Pb3MgS4 in P4/mmm, No. 123 by DFT (r2SCAN) => calculated smallest direct gap 0.666 eV
K2Ti2O5 (potassium dititanate) in C2/m, No. 12 by hybrid DFT (HSE06) => calculated smallest direct gap 5.019 eV, median energy of the optical transitions 9.268 eV
LiYbSe2 in R-3m, No. 166, on the lattice of LiYbS2 by hybrid DFT (HSE06) (remark: 4f levels left out) => calculated smallest direct gap 3.530 eV, hole mass (harmonic mean over directions) 0.460 m_e
wurtz-stannite MgCu2SiSe4, +1% uniaxial strain along [010] by mBJ => calculated smallest direct gap 1.647 eV
Cu2CaSiS3Se in Cm by PBEsol+SOC => calculated smallest direct gap 1.681 eV
SnS2 in R-3m by HLE17 => calculated smallest direct gap 1.924 eV [measured: SnS2 (P-3m1): smallest direct gap 2.88 eV (optical measurement)]
Zn2Sc2S2Se3 in P-3m1, No. 164 by HSE06+D3(BJ) => calculated smallest direct gap 1.531 eV, hole mass (harmonic mean over directions) 0.659 m_e
InGa6As7 in R3m by evGW0@r²SCAN => calculated smallest direct gap 1.168 eV
Li8SnPbO8 in Amm2, No. 38 by GW (G₀W₀@r²SCAN) => calculated smallest direct gap 4.136 eV
C10F4N4S4 in P21/c by rVV10 => calculated smallest direct gap 1.391 eV
WTe2 (tungsten ditelluride) in P-6m2, No. 187, -1.5% biaxial strain in the (0001) plane, other dimensions held by DFT (r2SCAN) => calculated smallest direct gap 1.256 eV
K2Se5 (potassium pentaselenide) in C2/m, No. 12, at 1 GPa by WC => calculated smallest direct gap 1.070 eV
Hf3ZrS2Se6 in P3m1, No. 156, on the lattice of Hf3TiS2Se6 by HSE06+D3(BJ) => calculated smallest direct gap 1.714 eV
CO2-III in Cmce by DFT (LDA) => calculated smallest direct gap 7.111 eV
Mg2C in Fm-3m, +1% uniaxial strain along [111] by M06-HF => calculated smallest direct gap 6.137 eV
MgTa2O6 in P42/mnm, -4.5% biaxial strain in the (001) plane by DFT (PBEsol) => calculated smallest direct gap 3.178 eV [measured: MgTa2O6 (P42/mnm): optical gap 4.28 eV (at an unstated temperature, from the absorption edge in transmission, on a single crystal)]
lakargiite (calcium zirconate) by LDA (VWN) => calculated smallest direct gap 3.937 eV
C3H5NS2 in P-1, No. 2, at 6 GPa by HSE06+D3 => calculated smallest direct gap 3.370 eV, hole mass (harmonic mean over directions) 0.875 m_e
LaAsO4 in I41/a by hybrid DFT (HSE06) => calculated smallest direct gap 6.353 eV
Ba2SiO4 (barium orthosilicate) in P2_1/m, No. 11, -2.4% biaxial strain in the (100) plane by r²SCAN-L => calculated smallest direct gap 4.798 eV
BiSnPS6 in R3, No. 146, +3% biaxial strain in the (0001) plane, other dimensions held by r²SCAN+rVV10 => calculated smallest direct gap 1.097 eV
C4H12F4O2S2Sn2 in P-1, No. 2, at 4.5 GPa by HISS+SOC => calculated smallest direct gap 5.726 eV
BaPbHgO2Cl2 in Cm, No. 8, on the lattice of BaPbHgO2Br2 by hybrid DFT (HSE06) => calculated smallest direct gap 4.300 eV
Na4AlGaF10 in C2/m, +3.6% shear strain between [100] and [010] by vdW-DF3-opt1 => calculated smallest direct gap 5.835 eV